Calculated properties

PBE gives BaNdV2O6 (Fm-3m) (no spin) a volume per atom of 11.9 Å^3/atom.
r²SCAN+U predicts that gillespite II (BaFeSi4O10) has a volume per atom of 14.2 Å^3/atom. In the lab, BaFeSi4O10 (P21212) shows a volume of 13.62 Å³/atom (diffraction).
r2SCAN predicts that SrMo2O7 (Cmme) has a volume per atom of 17.4 Å^3/atom.
r²SCAN+rVV10 gives RbCdSb (P-6m2) a volume per atom of 36.8 Å^3/atom.